r2SCAN run on fcc silver finished: density of states within about 0.2 eV of the Fermi energy = 0.258 states/eV per atom, mean Fermi velocity ⟨vF⟩ = 14.69 10⁵ m/s, G_Hill = 29.75 GPa, E_VRH = 81.49 GPa, C11 = 125.2 GPa, C12 = 93.69 GPa; vs experimental value: shear modulus = 30.3 GPa (fcc), Young's modulus = 82.7 GPa (isotropic), C11 = 124 GPa (fcc, 298 K), C12 = 93.4 GPa (A1, single crystal, 298 K, adiabatic)
PBEsol run on tetragonal silver niobate, +2% equibiaxial strain in (001) finished: mean atomic volume = 12.3 Å3/atom; vs experimental value: unstrained AgNbO3 (Pbcm): volume = 12.15 Å³/atom (292 K, diffraction)
PBEsol run on chromium molybdenum boride (CrMoB₈) [#12], +1% equibiaxial strain in (010) finished: mean atomic volume = 8.0 Å3/atom
SevenNet-l3i5 (machine-learned potential) run on La2BiAlO6 [R-3] (remark: without LO-TO splitting) finished: highest Γ-point phonon frequency = 580 cm⁻¹